Simulation summary

ZrSiC<sub>2</sub> [Pmn2<sub>1</sub>] by PET-OMAD-S (machine-learned potential) (remark: without LO-TO splitting) -> maximum zone-center phonon frequency (no LO-TO splitting) 833 cm^-1
K3ZnF6 [P-1] by DFT-PBEsol (remark: without LO-TO splitting) -> maximum zone-center phonon frequency (no LO-TO splitting) 440 cm^-1
MoNi<sub>2</sub> [Immm], lattice fixed to that of MoPt<sub>2</sub> by DFT (r2SCAN) (remark: without LO-TO splitting) -> maximum zone-center phonon frequency (no LO-TO splitting) 141 cm^-1
Ga<sub>5</sub>Al<sub>3</sub>TeSe<sub>7</sub> [P3m1], ε<sub>biax</sub> = -2.25% in the (0001) plane by rVV10 (remark: without LO-TO splitting) -> maximum zone-center phonon frequency (no LO-TO splitting) 443 cm^-1
NbAs [I4<sub>1</sub>md], ε<sub>biax</sub> = -1% in the (110) plane by DFT-PBEsol (remark: without LO-TO splitting) -> maximum zone-center phonon frequency (no LO-TO splitting) 288 cm^-1 [measured: unstrained NbAs (non-centrosymmetric body-centred tetragonal (NbAs type), I41md): highest zone-centre phonon = 268.2 cm⁻¹ (single crystal, 300 K, polarized micro-Raman)]
Ni2GeO4 [Fd-3m], at 12 GPa by DFT (r2SCAN) (remark: without LO-TO splitting) -> maximum zone-center phonon frequency (no LO-TO splitting) 793 cm^-1
CaO, ε<sub>biax</sub> = -0.8% in the (111) plane by DFT (r2SCAN) (remark: without LO-TO splitting) -> maximum zone-center phonon frequency (no LO-TO splitting) 293 cm^-1 [measured: unstrained CaO (Fm-3m): highest zone-centre phonon = 295 cm⁻¹ (infrared dielectric response)]
OsSi<sub>2</sub> [P4/mmm] by SevenNet-l3i5 (machine-learned potential) (remark: without LO-TO splitting) -> maximum zone-center phonon frequency (no LO-TO splitting) 516 cm^-1
VOCl<sub>2</sub>Br [C2/m] by HSE06+D3(BJ) (remark: without LO-TO splitting) -> maximum zone-center phonon frequency (no LO-TO splitting) 441 cm^-1
CsGeO<sub>6</sub>I [P312] by DFT (r2SCAN) (remark: without LO-TO splitting) -> maximum zone-center phonon frequency (no LO-TO splitting) 710 cm^-1
GaB2P2Sb [P3m1], at 5 GPa by DFT (r2SCAN) (remark: without LO-TO splitting) -> maximum zone-center phonon frequency (no LO-TO splitting) 759 cm^-1
NaRbBi<sub>2</sub>S<sub>4</sub> [C2] by hybrid DFT (HSE06) (remark: without LO-TO splitting) -> maximum zone-center phonon frequency (no LO-TO splitting) 298 cm^-1
Ta3Mo2 [I4/mmm] by DFT (r2SCAN) (remark: without LO-TO splitting) -> maximum zone-center phonon frequency (no LO-TO splitting) 233 cm^-1
AuBS<sub>2</sub> [P2<sub>1</sub>] by DFT-PBEsol (remark: without LO-TO splitting) -> maximum zone-center phonon frequency (no LO-TO splitting) 788 cm^-1
AuGaTe<sub>2</sub> [I-42d], lattice fixed to that of AuAlTe<sub>2</sub> by DFT (r2SCAN) (remark: without LO-TO splitting) -> maximum zone-center phonon frequency (no LO-TO splitting) 199 cm^-1
ZrNbNiSi3 [Amm2] by hybrid DFT (HSE06) (remark: without LO-TO splitting) -> maximum zone-center phonon frequency (no LO-TO splitting) 387 cm^-1